Computed values

r2SCAN+SOC run on Hf2Au3(100) (#129), 5.3 Å thick layer finished: vacuum work function = 4.07 eV
DFT (LDA) run on Mo2CoNi2Si4(10-10) (#164), 9.8 Å thick layer finished: vacuum work function = 4.82 eV
DFT-r2SCAN run on Ga8As3PSb4 (#166) finished: D(E) averaged from about 0.4 eV below to about 0.4 eV above E_F = 0.410 states/eV per atom, ΔE_mix vs. C2/m Ga2PSb and C2/m Ga2AsSb = 3.128 meV atom⁻¹
HSE12s run on PbSnTeS (Pmmm) finished: calculated band gap E_g = 0.00 eV
DFT-r2SCAN run on VRh2Pt (Ama2), neutral Rh vacancy (next to 4 Pt, 4 Rh and 4 V), 32-atom cell finished: D(E) averaged from about 0.4 eV below to about 0.4 eV above E_F = 0.795 states/eV per atom
DFT-r2SCAN run on Al6PAs3Sb2 (P3m1), neutral P vacancy, 48-atom cell, from the pure elements finished: defect formation energy = 3.89 eV
DFT-PBEsol run on VRuCoNi (#47), Ru-site Ag, doped with 25% silver finished: D(E) averaged from about 0.4 eV below to about 0.4 eV above E_F = 0.885 states/eV per atom, spin polarisation of the electronic states near the Fermi level = -8.86 %, total spin moment per cell = 2.143 Bohr magnetons, largest on-site spin moment = 0.571 Bohr magnetons
DFT (LDA) run on Pd5AuAl6 (P2/m), neutral Al vacancy (next to 6 Al, 2 Au and 6 Pd), 24-atom cell finished: D(E) averaged from about 0.4 eV below to about 0.4 eV above E_F = 0.322 states/eV per atom
SCAN+rVV10 run on SrMg2PtSi (I4mm), (100) surface, 8.8 Å film finished: vacuum work function = 3.51 eV
DFT-r2SCAN run on MoRhP(010) (#62), 7.8 Å thick layer finished: specific surface energy = 2.55 J m-2
PET-OMat-S (machine-learned potential) run on HfPt7(100) (#139), 9.9 Å thick layer finished: specific surface energy = 2.00 J m-2
AM05 run on Sc3Ga3Al2N8 (#81), neutral Al-site vacancy (site 1 of 2), pure-element reservoirs, 32-atom supercell (remark: doubtful: it includes the strain energy of another functional's geometry) finished: defect formation energy = 8.83 eV
rev-vdW-DF2 run on tritin tetraoxide (#14), Sn-site Ga (3-fold site), substitution level 1/12 (remark: doubtful) finished: calculated max. energy gap near E_F = 0.667 eV [experiment: Sn3O4 (P21/c): band gap 2.61 eV (nanostructure, diffuse reflectance)]
BLYP run on IrPtSn4(101) (#123), 14.8 Å thick layer finished: calculated band gap E_g = 0.00 eV
GAM run on Co2ZnSn4 (R-3m) finished: D(E) averaged from about 0.4 eV below to about 0.4 eV above E_F = 0.559 states/eV per atom
SevenNet-l3i5 (machine-learned potential) run on Sc2Ti3Mn3P4 (Pmm2) finished: average volume per atom = 14.5 A^3/atom
mTASK run on PbBiPO5 (#2), P-site As, substitution level 1/6 finished: calculated max. energy gap near E_F = 5.254 eV, calculated E_LUMO − E_HOMO = 5.254 eV
DFT-HSE06 run on ZnMo2O7 (P21), W substituting for Mo (site 1 of 2), 25% W finished: calculated max. energy gap near E_F = 5.469 eV, calculated E_LUMO − E_HOMO = 5.469 eV
DFT-HSE06 run on Li3Tl (#225), Tl-site Cd, substitution level 1/8 finished: substitution energy E_sub = 0.28 eV
DFT-r2SCAN run on ordered PbS0.5Te0.5 (#166) finished: calculated max. energy gap near E_F = 0.824 eV, calculated E_LUMO − E_HOMO = 0.824 eV
rVV10 run on W3ReS4Se4 (Pmm2), neutral S-on-Se antisite (site 2 of 2), 24-atom cell, from the pure elements finished: defect formation energy = -0.69 eV
DFT-r2SCAN run on Fe6AlIn3Si6 (#1) finished: formation energy = 0.00 eV/atom
PET-OMAD-S (machine-learned potential) run on HfSeTe (Cm), neutral Hf-on-Te antisite (site 3 of 3), 27-atom cell, from the pure elements (remark: doubtful: it includes the strain energy of another functional's geometry) finished: defect formation energy = 2.94 eV
DFT-HSE06 run on WMoS2Se2 (#25) finished: calculated max. energy gap near E_F = 1.040 eV, calculated E_LUMO − E_HOMO = 1.040 eV [experiment: WMoS2Se2 (alloy, P63/mmc): optical gap 1.74 eV (nanostructure, UV-Vis absorbance)]
DFT-PBEsol run on Hf2MnB2 (#127) (remark: without LO-TO splitting) finished: highest-frequency Γ mode without LO–TO splitting = 692 cm⁻¹
DFT-HSE06 run on Hf2Rh2In (#127) (remark: doubtful: it includes the strain energy of another functional's geometry) finished: formation energy = -0.89 eV/atom
DFT-HSE06 run on BaCaZn2Sn2 (#164), neutral Ba-site vacancy, supercell size: 24 atoms (remark: doubtful) finished: D(E) averaged from about 0.4 eV below to about 0.4 eV above E_F = 0.342 states/eV per atom
DFT-r2SCAN run on Al2SiTe (#122) finished: calculated band gap E_g = 1.28 eV
DFT (LDA) run on Y5Ni2Sn (Fmmm), neutral Y vacancy (14-fold site), 32-atom cell, from the pure elements (remark: doubtful: it includes the strain energy of another functional's geometry) finished: defect formation energy = 1.91 eV
DFT-PBEsol run on Rh2PdSb (I4/mmm), Ni substituting for Rh, 1 in 16 finished: substitution energy E_sub = 0.12 eV
r2SCAN+SOC run on HfIrAl2(010) (#63), 4.8 Å thick layer finished: vacuum work function = 4.30 eV
N12-SX run on Cd3ZnS2Te2(11-20) (#156), 10.7 Å thick layer finished: calculated band gap E_g = 2.19 eV